DFT results

We ran rigid-ion Morse (force field) on rhombohedral Fe1 Li1 O6 Sn1 Zr1 in R3 (remark: not the ground state) and found that its arithmetic mean of the Voigt and Reuss shear moduli is 75.00 GPa, its isotropic Young's modulus in the Voigt–Reuss–Hill (VRH) scheme is 194.2 GPa, its C11 is 291.9 GPa, its C12 is 118.3 GPa, its C13 is 94.33 GPa and its C33 is 234.0 GPa.
We ran r2SCAN on hexagonal B2 Lu1 Ru3 in P6/mmm and found that its bulk resistivity × MFP, c direction is 8.415 10⁻¹⁶ Ω m².
When Y2Fe2CSi2 in C2/m (at 6 GPa) is calculated with HSE06, the lowest zone-center optical phonon frequency (negative if imaginary) is 164.3 cm⁻¹.
We ran PBEsol on monoclinic Mo1 Ta1 W2 in Pm (remark: without LO-TO splitting) and found that its highest optical phonon frequency at Γ is 238 cm⁻¹.
Experimentally, Si0.5Ge0.5 (diamond-type random alloy, Fd-3m) has a highest zone-centre phonon of 490 cm⁻¹ (film, 300 K, Raman scattering). When orthorhombic ordered Si0.5Ge0.5 in Imm2 is calculated with r2SCAN (remark: without LO-TO splitting), the highest optical phonon frequency at Γ is 486 cm⁻¹.
When rhombohedral B2 V1 in R-3m (under uniaxial strain of +0.8% in the [0001] direction) is calculated with SevenNet-0 (machine-learned potential) (remark: without LO-TO splitting), the highest optical phonon frequency at Γ is 977 cm⁻¹.
We ran r²SCAN+SOC on tetragonal Ru1 Sc2 Zn2 in I4/mmm and found that its cell volume per atom is 17 Å³ per atom.
When monoclinic O4 Sc1 Ta1 in C2/m is calculated with r²SCAN+D3(BJ)-ATM, the lowest zone-center optical phonon frequency (negative if imaginary) is 71.53 cm⁻¹, the ⟨ε∞⟩ is 4.055 and the long-wavelength refractive index n∞ averaged over polarisation directions is 2.014.
When tetragonal N3 Ta4 in I4/mmm (+2.4% strain along [001], no Poisson relaxation) is calculated with PET-OMat-S (machine-learned potential), the strain energy per atom is 11.67 meV atom⁻¹ and the longitudinal stress in uniaxial tension (+) or compression (−) is 12.46 GPa.
We ran B1WC on monoclinic N3 W1 Y1 in Pm and found that its theoretical smallest direct gap is 1.917 eV.
Experimentally, Bi1 O4 P1 (P21/m) at ambient pressure has a volume of 13.44 Å³/atom (diffraction). When orthorhombic Bi1 O4 P1 in Cmcm (external pressure of 8 GPa) is calculated with PBEsol, the cell volume per atom is 12 Å³ per atom.
We ran r2SCAN on Nb2C in P-3m1 (-2.4% uniaxial strain along [0001]) and found that its lowest zone-center optical phonon frequency (negative if imaginary) is 156.7 cm⁻¹.
When hexagonal Cu3 Sn1 in P63/mmc is calculated with r²SCAN+SOC (remark: doubtful), the mean density of states in a window of roughly ±0.2 eV centred on EF is 0.281 states/eV per atom.
We ran r²SCAN+SOC on hexagonal S1 Zr2 in P63/mmc and found that its theoretical band gap is 0.0 eV.
We ran PET-MAD-S 1.6 (machine-learned potential) on V4C3 in Cmmm and found that its bulk modulus B is 232 GPa.
In the lab, Cu2 Ge1 Se3 (Cc) shows a formation enthalpy of -173.9 kJ/mol (powder, 298 K, EMF with a solid Cu+ electrolyte). When orthorhombic Cu2 Ge1 Se3 in Cmc21 is calculated with vdW-DF2, the E_form is -0.3 eV atom⁻¹.
When BaSrAg2Ga6 in Amm2 is calculated with SOGGA, the mean density of states in a window of roughly ±0.4 eV centred on EF is 0.381 states/eV per atom and the energy relative to the composition-weighted average of BaAgGa3 and SrAgGa3 in their I4mm forms is 0.294 meV atom⁻¹.
When trigonal O1 S2 Sr3 in P-3m1 is calculated with LDA, the cell volume per atom is 22 Å³ per atom.
When monoclinic Ag1 Au4 In1 in C2/m (under uniaxial strain of -1.6% in the [001] direction) is calculated with PBEsol (remark: without LO-TO splitting), the highest optical phonon frequency at Γ is 164 cm⁻¹.
We ran MACE-MPA-0+D3(BJ) (machine-learned potential) on kesterite Cu2ZnGeS4 in I-4 (+3% (110) biaxial strain, out-of-plane dimension fixed) and found that its lowest zone-center optical phonon frequency (negative if imaginary) is 78.63 cm⁻¹.
Measurements on ZrB2 (P6/mmm) find a C44 of 247.5 GPa (single crystal, 300 K), a Poisson's ratio of 0.11 (polycrystal) and a Debye temperature of 585 K. We ran PET-OMAD-S (machine-learned potential) on AlB2-type ZrB2 in P6/mmm and found that its C44 is 222.7 GPa, its isotropic Poisson ratio (VRH) is 0.151, its polycrystalline longitudinal sound velocity is 8.885 km s⁻¹, its aggregate shear-wave velocity VS is 5.698 km s⁻¹ and its Debye temperature ΘD from the average sound velocity is 862.7 K.
We ran HSE06 on tetragonal Fe1 Mn1 Si4 in P4/mmm and found that its mean density of states in a window of roughly ±0.4 eV centred on EF is 0.172 states/eV per atom, its degree of spin polarisation around EF is 35.12 % and its largest local magnetic moment (spin contribution) is 1.063 μB.
When rhombohedral Pb6 Sn1 Te7 in R-3m is calculated with r2SCAN, the E_form is -0.5 eV atom⁻¹.
When hexagonal BN (under uniaxial strain of -0.5% in the [11-20] direction) is calculated with rev-vdW-DF2, the strain energy per atom is 0.622 meV atom⁻¹ and the longitudinal stress in uniaxial tension (+) or compression (−) is -4.248 GPa.